First-principles data

## triclinic pyridine iodine monochloride [No. 2]
r²SCAN+rVV10 results
volume: 13.5 A^3/atom
observed: volume 14.42 Å³/atom (295 K, diffraction)

## tetragonal TaBiSr$_2$O$_6$ [No. 99]
r²SCAN results
volume: 16.1 A^3/atom

## tetragonal Ag$_2$SrNaTe$_4$ [No. 107]
r²SCAN+rVV10 results
volume: 27.8 A^3/atom

## KNbS4 [C2/c]
r²SCAN+rVV10 results
volume: 26.1 A^3/atom

## monoclinic VCsCl$_{14}$ [No. 5]
r²SCAN+rVV10 results
volume: 30.0 A^3/atom

## monoclinic Sn$_2$AuPdLa [No. 11]
r²SCAN results
volume: 23.7 A^3/atom

## Li3Tm2ScSe6 [C2/m]
r²SCAN results
volume: 21.8 A^3/atom

## Cs3NbTe2S2 [Fmm2]
r²SCAN+rVV10 results
volume: 42.3 A^3/atom